Computed values

r2SCANh run on Cs2HfBrI5 (I4mm) finished: calculated widest gap near the Fermi level = 3.093 eV, calculated gap between filled and empty levels = 3.093 eV
PBEsol run on TaWSi4 (C2/m), neutral Si vacancy (next to 5 Si, 2 Ta and 3 W), pure-element reservoirs, 36-atom supercell finished: defect formation energy = 3.2 eV
r2SCAN run on NbPtSi (Pnma), (110)-oriented surface, d_slab = 4.9 Å finished: mean distance to the nearest neighbour = 2.450 Å, distance between the film's outermost nuclei = 3.632 Å, shortest distance between two atoms = 2.357 Å
HISS run on Sr2Pt4NiSi3 (P-4m2), neutral Si vacancy (4-fold site), cell size N_atoms = 30 finished: density of states within about 0.4 eV of the Fermi level = 0.397 states/eV per atom
HSE06 run on V2WFe (Fm-3m), neutral W on the Fe site, pure-element reservoirs, 32-atom supercell (remark: doubtful: it includes the strain energy of another functional's geometry) finished: defect formation energy = -1.0 eV
r2SCAN run on Zr2Pt3NiSi4 (P-4m2) finished: density of states within about 0.4 eV of the Fermi level = 0.349 states/eV per atom
r2SCAN run on CaV2O5 (P21/m), Li-for-Ca substitution, 1 out of 4 finished: substitution energy = 3.1 eV
HISS run on CoNiW2P4 (P-3m1) finished: density of states within about 0.2 eV of the Fermi level = 0.227 states/eV per atom
HSE06 run on Ga4NAs3 (Amm2), neutral N vacancy, pure-element reservoirs, 32-atom supercell (remark: doubtful: it includes the strain energy of another functional's geometry) finished: defect formation energy = 1.1 eV
PBE0-1/3 run on SrCa2PSb (P4mm) finished: volume = 35 Å³/atom
r2SCAN run on Mg5Rh6Cu (Immm) finished: density of states within about 0.4 eV of the Fermi level = 0.786 states/eV per atom
r2SCAN run on Ca3N2 (C2/m) finished: volume = 17 Å³/atom
HSE06 run on Ca5MnP4 (Cm), (010) surface, 4.0 Å film (remark: not the ground state) finished: net moment = 0.5 μB/atom
HSE06 run on Cd2HgZnTe4 (Amm2), B-for-Zn substitution, 1 out of 4 (remark: doubtful: it includes the strain energy of another functional's geometry) finished: substitution energy = 4.1 eV
rVV10 run on zincblende CdS (F-43m) finished: volume = 26 Å³/atom; vs experimental value: volume = 24.81 Å³/atom (diffraction)
BEEF-vdW run on La2NiZn3 (Pmm2) finished: density of states within about 0.4 eV of the Fermi level = 0.892 states/eV per atom
HISS run on ordered Mg0.75Zn0.25O (Cm), (010)-oriented surface, d_slab = 6.6 Å finished: calculated smallest direct gap = 4.949 eV
HISS run on WCrB (Immm), (100)-oriented surface, d_slab = 9.1 Å finished: calculated band gap = 0.0 eV
r2SCAN run on In3Ga3As4Sb2 (Pmm2), neutral Sb on the Ga site (site 3 of 3), pure-element reservoirs, 24-atom supercell finished: defect formation energy = 2.0 eV
HSE06 run on ScRh6As4 (P-6m2), neutral Rh vacancy (11-fold site), 33-atom cell finished: density of states within about 0.4 eV of the Fermi level = 0.382 states/eV per atom
LDA run on NbSn2S6 (R-3), sheet, 2 layers (remark: doubtful: the cells may differ in a second way, such as a distortion that only some of them made, so their differences needn't come from the stated change) finished: work function = 6.2 eV
SevenNet-0 (machine-learned potential) run on YWO4 (C2/c), (010)-oriented surface, d_slab = 10.9 Å finished: surface energy = 0.5 J/m2
r2SCAN run on Ti2CuSn (P4/mmm), neutral Sn on the Ti site, cell size N_atoms = 32 finished: density of states within about 0.4 eV of the Fermi level = 0.839 states/eV per atom
r2SCAN+D3(BJ)-ATM run on W3MoGe2Si6 (C2/m), As substituting for Si (next to 3 Mo, 5 Si and 2 W), 1 in 18 finished: density of states within about 0.4 eV of the Fermi level = 0.147 states/eV per atom